Computed values

According to r2SCAN, K<sub>2</sub>Cu<sub>2</sub>HfTe<sub>4</sub> (C2/m) has a volume of 28.4 Å³ per atom.
According to PBE0, CuAu-ordered CuInS<sub>2</sub> (P-4m2) has a volume of 21.5 Å³ per atom. In the lab, CuInS2 (I-42d) shows a volume of 21.04 Å³/atom (diffraction).
According to r2SCAN, MoB<sub>6</sub>O<sub>12</sub> (R-3) has a volume of 10.6 Å³ per atom.
According to r2SCAN, Zr<sub>2</sub>CSb<sub>2</sub> (P6<sub>3</sub>/mmc) has a volume of 23.1 Å³ per atom.
At the r²SCAN+rVV10 level, InSb<sub>2</sub>Se<sub>6</sub> (P-31m) shows a volume of 26.2 Å³ per atom.
At the r2SCAN level, MgIn<sub>5</sub>Nb<sub>6</sub>O<sub>24</sub> (P-1) shows a volume of 12.0 Å³ per atom.
According to r2SCAN, YScN<sub>2</sub> (Pna2<sub>1</sub>) has a volume of 15.3 Å³ per atom.
At the r2SCAN level, MgCdZn<sub>2</sub>Te<sub>2</sub>Se<sub>2</sub> (P2<sub>1</sub>2<sub>1</sub>2) shows a volume of 28.1 Å³ per atom.
According to r²SCAN+rVV10, Zn<sub>4</sub>In<sub>3</sub>Ga<sub>3</sub>As<sub>6</sub>Te<sub>4</sub> (P1) has a volume of 26.4 Å³ per atom.
According to r²SCAN+rVV10, Ac<sub>2</sub>CoSi (P6<sub>3</sub>/mmc) has a volume of 29.3 Å³ per atom.
At the r2SCAN level, PtGa (P63/mmc) shows a volume of 16.2 Å³ per atom.
According to r2SCAN, Sc<sub>2</sub>(NH<sub>2</sub>)F<sub>5</sub> (C2) has a volume of 12.3 Å³ per atom.
According to r2SCAN, TiMoTc (Cmmm) has a volume of 15.1 Å³ per atom.
At the r²SCAN+rVV10 level, Ag<sub>2</sub>(AsF<sub>6</sub>)F (Fd-3m) shows a volume of 13.4 Å³ per atom.
At the r2SCAN level, Li<sub>2</sub>HgAl<sub>2</sub>S<sub>5</sub> (C222<sub>1</sub>) shows a volume of 20.8 Å³ per atom.
At the r2SCAN level, SrNdAlGeO<sub>6</sub> (I-4) shows a volume of 10.8 Å³ per atom.